First-principles data

Zr3O (P6322), S substituting for O, 1 in 6 by rSCAN => density of states within about 0.4 eV of the Fermi level 0.641 states/eV per atom
TiSn2Se6 (R-3), sheet, 1 layer by PBE+D3(BJ) => formation energy -0.44 eV/atom
NbTa2Si9C12 (P31m) by DFT (r2SCAN) => calculated band gap 0.00 eV
InAl3Hg2Se8 (C2), neutral Se vacancy (site 1 of 4), 28-atom supercell by DFT (LDA) => calculated widest gap near the Fermi level 1.336 eV, calculated gap between filled and empty levels 1.336 eV
MnCuCdAl (P4mm) by MACE-MPA-0 (machine-learned potential) => shear modulus (Hill average) 43.36 GPa, Young's modulus (Hill average) 113.5 GPa, elastic constant C11 144.8 GPa, elastic constant C12 57.10 GPa, elastic constant C13 89.39 GPa, elastic constant C33 130.2 GPa
Cd2SeTe (R3m), Sb substituting for Se, 1 in 7 by DFT (r2SCAN) => net spin moment of the cell 1 μB, largest spin moment on one atom 0.229 μB
4H-Ag by DFT-PBE => lattice constant a 2.940 Å, lattice constant c 9.550 Å [measured: a = 2.886, c = 10 Å (diffraction)]
Al3YN4 (Cmmm) by DFT-PBE => formation energy -1.11 eV/atom
VSeTe (P-3m1), 2D form, 1L nanosheet by DFT (LDA) => density of states at the Fermi level 0.688 states/eV per atom, spin polarisation near the Fermi level -2.66 %, largest spin moment on one atom 0.553 μB
PbCa2SrO (P4/mmm) by WC (remark: doubtful: the cell and its end members may not have kept one structure) => energy of mixing from Sr3PbO and Ca3PbO in the Pm-3m structure 20.58 meV/atom
ordered CoGe0.5Si0.5(001) (P2_1), 13.7-Å-thick slab by DFT (r2SCAN) (remark: doubtful: it includes the strain energy of another functional's geometry) => surface energy 2.03 J/m2
TiCs2BrI4Cl (Cm) by HSE06+D3(BJ)-ATM (remark: doubtful: it includes the strain energy of another functional's geometry) => energy of mixing from Cs2TiBrI5 and Cs2TiBrCl5 in the I4mm structure 9.508 meV/atom